[DFT-PBEsol] HfTiNb2N4 [P2/m, No. 10]: volume = 10.4 Å³ per atom
[DFT-PBEsol] Sc2InY2N5 [R-3m]: volume = 12.7 Å³ per atom
[MACE-MPA-0 (machine-learned potential)] HfTiN2 [C2/m, No. 12]: volume = 10.8 Å³ per atom
[PBE+D3(BJ)] Zn2SSe [Pmn21, No. 31]: volume = 21.1 Å³ per atom
[DFT-PBEsol] Ge2Bi2Te5 [Cm, No. 8], uniaxially strained by +0.75% along [100]: volume = 31.3 Å³ per atom
[SevenNet-l3i5+D3(BJ) (machine-learned potential)] LaBiCr2O6 [R3], at 5 GPa: volume = 11.7 Å³ per atom
[CHGNet 0.3.0 (machine-learned potential)] KSrCO3F [P-6m2]: volume = 16.6 Å³ per atom [experiment: volume 16.07 Å³/atom (293 K, diffraction)]
[PBE+U] EuOs2Ga10 [Cmcm, No. 63]: volume = 17.3 Å³ per atom
[DFT-PBEsol] Sr2ZrNbO6 [P4/mmm, No. 123], P4mm starting geometry: volume = 13.5 Å³ per atom
[PBE+D3(BJ)] MoSSe [P-3m1, No. 164]: volume = 18.4 Å³ per atom
[DFT-PBEsol] rubidium hexafluoronickelate(IV) (Rb2NiF6) [Fm-3m, No. 225]: volume = 16.2 Å³ per atom [experiment: volume 16.83 Å³/atom (diffraction)]
[DFT-PBEsol] SrTaP2Cl [Ima2, No. 46]: volume = 22.8 Å³ per atom
[PET-OMat-S (machine-learned potential)] InAlP2 [P-4m2, No. 115]: volume = 23.4 Å³ per atom
[SevenNet-0 (machine-learned potential)] Cu2NiTe3 [P-6m2, No. 187]: volume = 24.8 Å³ per atom
[DFT-PBEsol] VCr3B3C [Amm2, No. 38], biaxial ε∥ = +1.6%, (001) plane: volume = 8.4 Å³ per atom
[DFT-PBE] LaY [P-6m2], +1.2% biaxial strain in the (0001) plane: volume = 35.8 Å³ per atom
[DFT (LDA)] Ag2H [P-3m1]: volume = 11.7 Å³ per atom
[SevenNet-0 (machine-learned potential)] Li2AgF3 [P-3m1, No. 164]: volume = 10.6 Å³ per atom
[MACE-MPA-0 (machine-learned potential)] AuAl2Bi2 [C2/c, No. 15]: volume = 24.5 Å³ per atom
[DFT-PBE] silicon carbide (SiC) [P3m1, No. 156], pressure: 1.5 GPa: volume = 10.4 Å³ per atom [experiment: SiC (51-layer polytype, R3m) at ambient pressure: volume 10.34 Å³/atom (diffraction)]
[PET-OMAD-S (machine-learned potential)] Ca3AsBi [Pm-3m, No. 221]: volume = 32.5 Å³ per atom
[SevenNet-l3i5+D3(BJ) (machine-learned potential)] NaH2As3O9 [P-1, No. 2], biaxial ε∥ = -1%, (001) plane: volume = 11.6 Å³ per atom [experiment: unstrained NaH2As3O9 (P-1): volume 11.56 Å³/atom (diffraction)]
[BLYP] Ru4PbSi3 [R3, No. 146]: volume = 16.3 Å³ per atom
[CHGNet 0.3.0 (machine-learned potential)] BaCaTi2O6 [Imm2, No. 44], biaxial ε∥ = +2%, (100) plane: volume = 13.3 Å³ per atom